Computed values

Q: What does B3LYP give for CuAu-ordered AlGaN2 (space group P-4m2)?
A: The computed widest DOS gap near the Fermi level E<sub>F</sub> is 4.654 eV and the computed electronic gap between occupied and empty levels is 4.654 eV.

Measurements on undoped LiO (P63/mmc) find an optical gap of 3.0 eV (powder, 295 K, UV/Vis diffuse reflectance).
Q: What does GGA-PBE give for F substituting for O in hexagonal LiO (space group P63/mmc) (1 in 16)?
A: The computed widest DOS gap near the Fermi level E<sub>F</sub> is 2.095 eV and the computed electronic gap between occupied and empty levels is 0.000 eV.

Q: What does r2SCAN+D3(BJ) give for a P substitutional on S in ordered MoS<sub>0.5</sub>Se<sub>1.5</sub> (space group P3m1) (sublattice concentration 1/4)?
A: The computed widest DOS gap near the Fermi level E<sub>F</sub> is 0.451 eV and the computed electronic gap between occupied and empty levels is 0.000 eV.

Q: What does GGA-PBE give for a Co substitutional on Li in LiRhO<sub>2</sub> (space group I4<sub>1</sub>/amd) (sublattice concentration 1/8)?
A: The computed widest DOS gap near the Fermi level E<sub>F</sub> is 0.277 eV and the computed electronic gap between occupied and empty levels is 0.000 eV.

Experimentally, MgZn2O3 (alloy, P63mc) has a band gap of 3.99 eV (film, optical transmission).
Q: What does PBEsol0 give for a Mn substitutional on Zn (site 1 of 4) in MgZn<sub>2</sub>O<sub>3</sub> (space group P3m1) (sublattice concentration 1/12) (remark: doubtful)?
A: The computed widest DOS gap near the Fermi level E<sub>F</sub> is 2.622 eV.

Q: What does PBEsol0 give for Sc5InN6 (space group P2/m)?
A: The computed widest DOS gap near the Fermi level E<sub>F</sub> is 2.199 eV and the computed electronic gap between occupied and empty levels is 2.199 eV.

Task: estimate the r²SCAN result for ordered Hf<sub>0.25</sub>Ti<sub>0.75</sub>O<sub>2</sub> (space group P2/m).
Answer: computed widest DOS gap near the Fermi level E<sub>F</sub> 2.398 eV and computed electronic gap between occupied and empty levels 2.398 eV

Task: estimate the r2SCAN0 result for a neutral O self-interstitial in InAlO<sub>3</sub> (space group P6<sub>3</sub>/mmc) (supercell of 30 atoms).
Answer: computed widest DOS gap near the Fermi level E<sub>F</sub> 5.376 eV and computed electronic gap between occupied and empty levels 5.376 eV

Task: estimate the mBJ result for ordered Ge<sub>0.25</sub>Si<sub>0.75</sub>O<sub>2</sub> (space group Cmmm).
Answer: computed widest DOS gap near the Fermi level E<sub>F</sub> 5.696 eV and computed electronic gap between occupied and empty levels 5.696 eV

Q: What does PBE+D3(BJ) give for neutral H at an interstitial site in Hf<sub>3</sub>SnS<sub>8</sub> (space group P-3m1) (supercell of 36 atoms)?
A: The computed widest DOS gap near the Fermi level E<sub>F</sub> is 0.683 eV and the computed electronic gap between occupied and empty levels is 0.000 eV.

As measured, undoped NaNbO3 (Pbcm) has a band gap of 3.4 eV (approximate typical value).
Q: What does GGA-PBE give for a F substitutional on O in N-phase NaNbO<sub>3</sub> (sublattice concentration 1/18)?
A: The computed widest DOS gap near the Fermi level E<sub>F</sub> is 1.954 eV and the computed electronic gap between occupied and empty levels is 0.000 eV.

When In0.75Ga0.25P (P63mc) is measured, the band gap is 1.6 eV (nanostructure, 10 K, photoluminescence assigned to band-to-band emission).
Task: estimate the GGA-PBEsol result for a S substitutional on P in ordered In<sub>0.75</sub>Ga<sub>0.25</sub>P (space group P-43m) (sublattice concentration 1/16).
Answer: computed widest DOS gap near the Fermi level E<sub>F</sub> 0.631 eV and computed electronic gap between occupied and empty levels 0.000 eV

Task: estimate the HSE result for Cd substituting for In in a sheet of InGaO2 (11.1% Cd) (remark: doubtful: differences from other cells or methods may come from unequal k-meshes, smearings or other settings).
Answer: computed widest DOS gap near the Fermi level E<sub>F</sub> 0.974 eV, cell spin magnetic moment 1 μB and highest spin moment of any atom 0.132 μB

Task: estimate the WC result for a Ge substitutional on Al in delafossite CuAlO<sub>2</sub> (space group R-3m) (sublattice concentration 1/7).
Answer: computed widest DOS gap near the Fermi level E<sub>F</sub> 1.357 eV and computed electronic gap between occupied and empty levels 0.000 eV

Q: What does GGA-PBE give for a substitutional As atom in a sheet of C (sublattice concentration 1/32)?
A: The computed widest DOS gap near the Fermi level E<sub>F</sub> is 0.352 eV and the computed electronic gap between occupied and empty levels is 0.134 eV.

In the lab, undoped YNbO4 (C2/c) shows a band gap of 4.4 eV (transmittance).
Q: What does PBE0 give for a neutral Y self-interstitial in YNbO<sub>4</sub> (space group P2/c) (supercell of 24 atoms)?
A: The computed widest DOS gap near the Fermi level E<sub>F</sub> is 3.257 eV, the computed electronic gap between occupied and empty levels is 1.066 eV, the cell spin magnetic moment is 1 μB and the highest spin moment of any atom is 0.330 μB.

Q: What does PBE0 give for a neutral O monovacancy in Bi<sub>2</sub>O<sub>2</sub>Se (space group I4/mmm) (supercell of 25 atoms) (remark: doubtful)?
A: The computed widest DOS gap near the Fermi level E<sub>F</sub> is 1.711 eV.

Task: estimate the r2SCAN+D3(BJ) result for a neutral Sn monovacancy in Mg<sub>2</sub>SnGeO<sub>6</sub> (space group R3) (supercell of 40 atoms).
Answer: computed widest DOS gap near the Fermi level E<sub>F</sub> 2.565 eV and computed electronic gap between occupied and empty levels 0.000 eV

Q: What does HSE06@PBE give for neutral F at an interstitial site in Ga<sub>3</sub>AsN<sub>2</sub> (space group Cmc2<sub>1</sub>) (supercell of 36 atoms)?
A: The computed widest DOS gap near the Fermi level E<sub>F</sub> is 0.846 eV, the computed electronic gap between occupied and empty levels is 0.846 eV, the cell spin magnetic moment is 1 μB and the highest spin moment of any atom is 0.205 μB.

Q: What does HSE give for In<sub>2</sub>CS (space group P3m1) (ε<sub>biaxial</sub> = +1%, strain plane (0001) in the ordered-cell basis)?
A: The computed widest DOS gap near the Fermi level E<sub>F</sub> is 0.465 eV and the computed electronic gap between occupied and empty levels is 0.465 eV.

Q: What does HSE give for a Nb substitutional on Zr (4-fold site) in ordered Zr<sub>0.75</sub>Ti<sub>0.25</sub>O<sub>2</sub> (space group I-42m) (sublattice concentration 1/12)?
A: The computed widest DOS gap near the Fermi level E<sub>F</sub> is 3.275 eV, the computed electronic gap between occupied and empty levels is 1.405 eV, the cell spin magnetic moment is 1 μB and the highest spin moment of any atom is 0.446 μB.

Task: estimate the vdW-DF-C09 result for scheelite SrWO4 (space group I41/a).
Answer: computed widest DOS gap near the Fermi level E<sub>F</sub> 4.417 eV and computed electronic gap between occupied and empty levels 4.417 eV

Task: estimate the HSE06@PBE result for a 2D slab of MoS<sub>2</sub>.
Answer: computed widest DOS gap near the Fermi level E<sub>F</sub> 2.402 eV and computed electronic gap between occupied and empty levels 2.402 eV

Q: What does HSE give for a N substitutional on O (next to 2 Mg and 4 Zn) in Mg<sub>2</sub>ZnO<sub>3</sub> (space group I4/mmm) (+0.75% equibiaxial strain parallel to (001), N doping level 6.67%) (remark: doubtful: a missing or small moment may come from starting with too little spin, or none)?
A: The computed widest DOS gap near the Fermi level E<sub>F</sub> is 3.656 eV, the computed electronic gap between occupied and empty levels is 0.000 eV, the cell spin magnetic moment is 0.000 μB and the highest spin moment of any atom is 0.000 μB.